Calculated properties

YPt2B2C in I4/mmm, no. 139
functional: r2SCAN
phonon contribution to the basal-plane electrical resistivity at 300 K: 49.14 μΩ-cm
e-ph resistivity at 300 K (I ∥ c): 47.25 μΩ-cm
electron-phonon coupling parameter: 1.426
electronic mean free path ℓ at 300 K: 3.305 nm

WNbGeSi3 in P4/mmm, no. 123
functional: PET-OMAD-S (machine-learned potential)
wavenumber of the lowest-lying optical phonon at the Brillouin zone centre (negative if imaginary): 77.30 cm^-1

ZrNbC in R3m, no. 160
functional: PBEsol
density: 7.150 g/cm3
⟨dNN⟩: 2.204 Å
cell length a: 3.211 Å
c-axis length: 15.30 Å
mean bond length between the Zr site and its 3 nearest neighbours: 2.279 Å

P2Se3 in P21/m, no. 11
functional: r2SCAN+rVV10
formation energy per atom: 0.0 eV per atom

Pt5Ge in C2/m, no. 12
functional: MACE-MPA-0 (machine-learned potential)
wavenumber of the lowest-lying optical phonon at the Brillouin zone centre (negative if imaginary): 55.57 cm^-1

Ag2CuSn in Imm2, no. 44
functional: PET-OMat-S (machine-learned potential)
remark: without LO-TO splitting
top zone-centre optical mode: 150 cm^-1

Ta2AlCo5 in C222, no. 21
functional: PBEsol+DMFT
largest long-lived d-shell local moment in the paramagnetic state: 0.527 μ_B
largest instantaneous d-shell moment m_inst: 1.521 μ_B
quasiparticle mass renormalization: 1.602

GaAl2N3 in I-4m2, no. 119, -4.5% axial strain in the [001] direction
functional: rMGGAC
calculated energy gap: 3.9 eV
experimental value: GaAl2N3 (alloy, P63mc): band gap = 4.87 eV (film, optical transmittance and reflectance)

Ca2ZnH3O3F3 in Cm, no. 8
functional: PBEsol
electron band mass: 0.55 m0

Rh7Ga in Fm-3m, no. 225
functional: r2SCAN
V/N: 14 A^3/atom

InCl in Cmcm, no. 63
functional: r2SCAN
V/N: 30 A^3/atom
experimental value: InCl (P213): volume = 29.56 Å³/atom (diffraction)

Ba2Mn2FeCoP4 in C222, no. 21, P = 9 GPa
functional: HSE06
wavenumber of the lowest-lying optical phonon at the Brillouin zone centre (negative if imaginary): 109.7 cm^-1

Mg3CdZn2O6 in P3m1, no. 156
functional: SevenNet-l3i5 (machine-learned potential)
K0: 114 GPa

AlRhF6 in R-3, -1.5% uniaxial strain along [1-100]
functional: r2SCAN
static dielectric constant ε0: 5

Nb4AsP3 in C2, -1.5% biaxial strain in the (001) plane
functional: r2SCAN
remark: without LO-TO splitting
top zone-centre optical mode: 411 cm^-1

YAlO3 in Imma, no. 74
functional: DD-r2SCANH
calculated min. direct gap: 7.208 eV